Computed values

monoclinic MoReS4 (space group No. 8) by r2SCAN+D3(BJ) -> mean atomic volume 17.8 Å³ per atom
monoclinic Pd10ZnAg (space group No. 12) by r2SCAN meta-GGA -> mean atomic volume 15.0 Å³ per atom
hexagonal TiN (space group No. 189) by r2SCAN meta-GGA -> mean atomic volume 10.5 Å³ per atom [lab value: TiN (Fm-3m): volume = 9.49 Å³/atom (diffraction)]
tetragonal Ba2RhAgN (space group No. 123) by mBEEF -> mean atomic volume 25.6 Å³ per atom
monoclinic MnFe3Ni6 (space group No. 11) by r2SCAN meta-GGA -> mean atomic volume 11.2 Å³ per atom
Ti6VCrMn8 (space group I4/mmm) by PET-OMat-S (machine-learned potential) -> mean atomic volume 12.8 Å³ per atom
tetragonal Al2Te2Se (space group No. 109) by PET-MAD-S 1.6 (machine-learned potential) -> mean atomic volume 34.9 Å³ per atom
tetragonal MgCe2Cu2 (space group No. 127) by GGA-PBEsol -> mean atomic volume 21.4 Å³ per atom
tetragonal BaMgAsH (space group No. 129) by GGA-PBEsol -> mean atomic volume 22.4 Å³ per atom
monoclinic TiSnS3Se (space group No. 6) by rVV10 -> mean atomic volume 22.8 Å³ per atom
orthorhombic EuPd5 (space group No. 65) by GGA-PBEsol -> mean atomic volume 17.7 Å³ per atom
Pb2CdI6 (space group P-31m) by PET-OMAD-S+D3(BJ) (machine-learned potential) -> mean atomic volume 36.2 Å³ per atom